Q: What does r²SCAN+rVV10 give for Gd-doped layered hexagonal GaN (16.7% of cation sites, layers held flat) (εxx = εyy = +2% referred to the wurtzite phase's (0001) plane, one SQS realization, Ga40Gd8N48) (remark: not checked against measurements)?
A: The lattice parameter a is 3.356 angstrom and the unit-cell parameter c is 4.972 angstrom.

Task: estimate the r²SCAN+rVV10 result for zinc blende ZnO doped with 16.7% Cd on the cation sites (zero pressure, one Zn40Cd8O48 SQS) (remark: not checked against measurements).
Answer: lattice parameter a 4.619 angstrom

Q: What does RPBE give for NiSi [Pnma] (MnP-type structure, axes b < a < c)?
A: The lattice parameter a is 5.215 angstrom, the b lattice parameter is 3.373 angstrom and the c-axis length is 5.667 angstrom.
Measurements on it find a = 5.18, b = 3.34, c = 5.62 Å (diffraction, on the paper's own axes).

Q: What does DFT (r2SCAN) give for CaCuBi [P63/mmc] (remark: without dispersion, so weakly bound layers or chains may lie too far apart)?
A: The lattice parameter a is 4.553 angstrom and the c-axis length is 8.305 angstrom.
Experimentally, it has a = 4.54, c = 8.1 Å (single crystal, single-crystal X-ray photographs).

Q: What does r²SCAN+rVV10 give for layered hexagonal phase of Al0.75Sc0.25N containing zinc at 8.33% and silicon at 8.33% of the cation sites, constrained to stay flat (zero pressure, one Al28Sc12Si4Zn4N48 SQS) (remark: not checked against measurements)?
A: The lattice parameter a is 3.388 angstrom and the unit-cell parameter c is 4.277 angstrom.

Task: estimate the DFT (PBEsol) result for Al0.75Sc0.25N (wurtzite), Si content 6.25% of cation sites, compensating cation vacancies 2.08% of cation sites (zero pressure, one Al32Sc12Si3N48 SQS) (remark: not checked against measurements).
Answer: lattice parameter a 3.218 angstrom and unit-cell parameter c 4.986 angstrom

Task: estimate the DFT-LDA result for sphalerite-structure GaN:(Ca,Hf) with 8.33 at.% Ca and 8.33 at.% Hf relative to all cations (zero pressure, one Ga40Ca4Hf4N48 SQS) (remark: not checked against measurements).
Answer: lattice parameter a 4.548 angstrom

Task: estimate the DFT (r2SCAN) result for wurtzite GaN co-doped with Zn (12.5% of cation sites) and Si (12.5% of cation sites) (zero pressure, one Ga36Zn6Si6N48 SQS) (remark: not checked against measurements).
Answer: lattice parameter a 3.163 angstrom and unit-cell parameter c 5.154 angstrom

Q: What does DFT (PBEsol) give for an anatase TiO2 supercell of 8 formula units with 1 Ga and 1 P substituting for Ti (most stable configuration found, fully relaxed cell, P1 symmetry, ideal anatase axes with a ≤ b) (remark: not checked against measurements)?
A: The lattice parameter a is 3.676 angstrom, the b-axis lattice constant is 3.803 angstrom, the c-axis length is 10.037 angstrom, the V/f.u. is 35.08 Å^3 and the maximum deviation of the cell angles from 90° is 0.6 deg.

Task: estimate the DFT (r2SCAN) result for Nb5Si3B [No. 193].
Answer: lattice parameter a 7.638 angstrom and c-axis length 5.263 angstrom

Task: estimate the DFT-LDA result for polar orthorhombic (Pca21) HfO2 with Mg on 3.12% of the cation sites and compensating vacancies on 1.56% of the O sites ((111) growth plane, +1% biaxial strain, disorder represented by a single quasi-random Hf31MgO63 supercell) (remark: not checked against measurements).
Answer: lattice parameter a 5.198 angstrom, b lattice parameter 5.000 angstrom and unit-cell parameter c 5.021 angstrom

Task: estimate the DFT (PBEsol) result for Mg-doped layered hexagonal ZnO (50% of cation sites, layers held flat) (zero pressure, one Zn24Mg24O48 SQS) (remark: not checked against measurements).
Answer: lattice parameter a 3.461 angstrom and unit-cell parameter c 4.308 angstrom

Task: estimate the DFT-LDA result for Sc-doped wurtzite AlN with Sc on 33.3% of cation sites ((0001) growth plane, -1% biaxial strain, disorder represented by a single quasi-random Al32Sc16N48 supercell) (remark: not checked against measurements).
Answer: lattice parameter a 3.213 angstrom and unit-cell parameter c 4.990 angstrom

Q: What does RPBE give for AuCu3-type Sn3Y?
A: The lattice parameter a is 4.7708 angstrom.
As measured, it has a = 4.667 Å (experimental value quoted from Kawashima et al.).

Q: What does DFT-LDA give for Y-doped wurtzite AlN with Y on 8.33% of cation sites ((0001) growth plane, +2% biaxial strain, disorder represented by a single quasi-random Al44Y4N48 supercell) (remark: not checked against measurements)?
A: The lattice parameter a is 3.212 angstrom and the unit-cell parameter c is 4.905 angstrom.

Task: estimate the DFT (PBEsol) result for layered hexagonal (held flat) GaN with Zn on 12.5% of the cation sites and Mo on 4.17% of the cation sites (stress-free, one quasi-random Ga40Zn6Mo2N48 cell) (remark: not checked against measurements).
Answer: lattice parameter a 3.318 angstrom and unit-cell parameter c 4.751 angstrom

Task: estimate the DFT (PBEsol) result for rocksalt-structured Al0.83Sc0.17N with substitutional Y at a cation fraction of 2.08% (zero pressure, one Al39Sc8YN48 SQS) (remark: not checked against measurements).
Answer: lattice parameter a 4.155 angstrom

Task: estimate the DFT (r2SCAN) result for layered hexagonal (held flat) ZnO with Cd on 33.3% of the cation sites (stress-free, one quasi-random Zn32Cd16O48 cell) (remark: not checked against measurements).
Answer: lattice parameter a 3.553 angstrom and unit-cell parameter c 4.610 angstrom

Q: What does r²SCAN+rVV10 give for polar orthorhombic (Pca21) Hf0.5Zr0.5O2 with Ca on 3.12% of the cation sites and compensating vacancies on 1.56% of the O sites ((111) growth plane, +3% biaxial strain, disorder represented by a single quasi-random Zr16Hf15CaO63 supercell) (remark: not checked against measurements)?
A: The lattice parameter a is 5.316 angstrom, the b lattice parameter is 5.111 angstrom and the unit-cell parameter c is 5.128 angstrom.

Q: What does DFT (PBEsol) give for wurtzite Al0.75Sc0.25N with Ca on 6.25% of the cation sites and compensating vacancies on 2.08% of the N sites (zero pressure, one Al33Sc12Ca3N47 SQS) (remark: not checked against measurements)?
A: The lattice parameter a is 3.284 angstrom and the unit-cell parameter c is 4.945 angstrom.

Q: What does DFT (r2SCAN) give for Lu-doped layered hexagonal AlN (25% of cation sites, layers held flat) (zero pressure, one Al36Lu12N48 SQS) (remark: not checked against measurements)?
A: The lattice parameter a is 3.437 angstrom and the unit-cell parameter c is 4.388 angstrom.

Q: What does DFT-LDA give for Ge-alloyed anatase TiO2 with 2 Ge on the Ti sublattice per 8 formula units (one SQS realization, zero-stress geometry, s.g. C2/m, axes in the parent anatase setting with a ≤ b) (remark: not checked against measurements)?
A: The lattice parameter a is 3.708 angstrom, the b-axis lattice constant is 3.725 angstrom, the c-axis length is 9.461 angstrom, the V/f.u. is 32.67 Å^3 and the maximum deviation of the cell angles from 90° is 0.2 deg.

Task: estimate the r²SCAN+rVV10 result for In-doped layered hexagonal GaN (4.17% of cation sites, layers held flat) (zero pressure, one Ga46In2N48 SQS) (remark: not checked against measurements).
Answer: lattice parameter a 3.317 angstrom and unit-cell parameter c 4.725 angstrom

Q: What does DFT-LDA give for Ruddlesden-Popper Ba3Ti2O7 ((001) film at 0% biaxial strain, space group Fmm2, the ideal Ruddlesden-Popper cell's axes a ≤ b) (remark: not checked against measurements)?
A: The lattice parameter a is 3.947 angstrom, the b-axis lattice constant is 3.947 angstrom, the c-axis length is 20.956 angstrom, the V/f.u. is 163.25 Å^3 and the average M–X–M angle between connected octahedra is 177.6 deg.

Task: estimate the r²SCAN+rVV10 result for wurtzite GaN with P on 4.17% of the anion sites (stress-free, Ga48P2N46 cell) (remark: not checked against measurements).
Answer: lattice parameter a 3.204 angstrom and unit-cell parameter c 5.220 angstrom

Task: estimate the RPBE result for GaLa3 [No. 221] (remark: the lattice has imaginary phonons at 295 K in one or more functionals).
Answer: lattice parameter a 5.014 angstrom

Q: What does DFT-LDA give for polar orthorhombic (Pca21) ZrO2 with Sr on 3.12% of the cation sites and compensating vacancies on 1.56% of the O sites ((001) growth plane, -2% biaxial strain, disorder represented by a single quasi-random Zr31SrO63 supercell) (remark: not checked against measurements)?
A: The lattice parameter a is 5.118 angstrom, the b lattice parameter is 4.921 angstrom and the unit-cell parameter c is 5.128 angstrom.

Q: What does r²SCAN+rVV10 give for Ca-doped wurtzite ZnO with Ca on 16.7% of cation sites (zero pressure, one Zn40Ca8O48 SQS) (remark: not checked against measurements)?
A: The lattice parameter a is 3.318 angstrom and the unit-cell parameter c is 5.215 angstrom.

Task: estimate the DFT (r2SCAN) result for TaN [No. 187] (WC prototype, hydrostatic pressure fixed at 4 GPa).
Answer: lattice parameter a 2.925 angstrom and c-axis length 2.876 angstrom

Q: What does DFT-LDA give for rutile TiO2 with 2 Y for Ti and 2 F for O in 8 formula units (lowest arrangement found, stress-free, space group P1, the ideal rutile cell's axes a ≤ b) (remark: not checked against measurements; the rutile cell is partly reconstructed)?
A: The lattice parameter a is 4.773 angstrom, the b-axis lattice constant is 4.834 angstrom, the c-axis length is 3.015 angstrom, the V/f.u. is 34.48 Å^3 and the maximum deviation of the cell angles from 90° is 7.3 deg.

Q: What does DFT (r2SCAN) give for Heusler Cu2HfAl [Fm-3m]?
A: The lattice parameter a is 6.160 angstrom.
Experimentally, it has a = 6.172 Å.

Task: estimate the r²SCAN+rVV10 result for Y-doped wurtzite GaN with Y on 16.7% of cation sites ((0001) growth plane, -3% biaxial strain, disorder represented by a single quasi-random Ga40Y8N48 supercell) (remark: not checked against measurements).
Answer: lattice parameter a 3.186 angstrom and unit-cell parameter c 5.372 angstrom